Computed values

formula, symmetry, case, experiment, functional, remark, calculated largest spacing between adjacent energy levels near the Fermi level [eV], calculated occupied-unoccupied gap [eV]
wolframite-type NiMoO4, P2/c, "Re substituting for Mo, 1 in 4", "undoped NiMoO4 (P2/c): band gap = 1.7 eV (polycrystal, 295 K, optical reflectance edge)", r2SCAN+rVV10, not the ground state, 0.784, 0.000